Simulation summary

According to PET-OMat-S (machine-learned potential), TiNiGePb (space group Pmn21) has a bulk modulus of 65 GPa.
According to PBE+D3(BJ), WMoS2Se2 (space group P3m1) ((0001) biaxial strain, ε = +2.4%) has a lattice constant a of 3.291 Å, a lattice constant c of 12.34 Å, a density of 7.198 g/cm³, a mean distance to the nearest neighbour of 2.465 Å, a shortest distance from S to its first shell of neighbours of 2.424 Å and a longest distance from S to its first shell of neighbours of 2.430 Å.
According to EAM (force field), TiFe (space group Pm-3m) (+3.6% biaxial strain in the (001) plane) has an energy relative to the unstrained cell of 14.82 meV/atom and a mean in-plane stress, positive in tension of 4.785 GPa.
According to PET-OMat-S+D3(BJ) (machine-learned potential), ordered Sc0.6Ga0.4N (space group I4/mmm) ((001) biaxial strain, ε = +2.4%) has a volume of 11.0 Å³ per atom.
According to PET-MAD-S 1.6 (machine-learned potential), cubic WO3 (-1.5% [111] uniaxial strain) has an energy relative to the unstrained cell of 1.724 meV/atom and a uniaxial stress, positive in tension of -2.650 GPa.
According to PBEsol, CdGeN2 (space group R3m) (in the CdSiN2 lattice) has a calculated band gap of 0.00 eV.
According to PBEsol, AuSn3 (space group P4/mmm) has a volume of 25.4 Å³ per atom.
According to WC, LaTiO3 (space group P3m1) (on the lattice of LaLuO3) has a density of states within about 0.2 eV of the Fermi level of 0.730 states/eV per atom, a spin polarisation near the Fermi level of 92.25 % and a largest spin moment on one atom of 0.769 μB. Measurements on unstrained LaTiO3 (orthorhombically distorted perovskite, Pnma) find an ordered moment of 0.46 μB (for Ti, neutron scattering).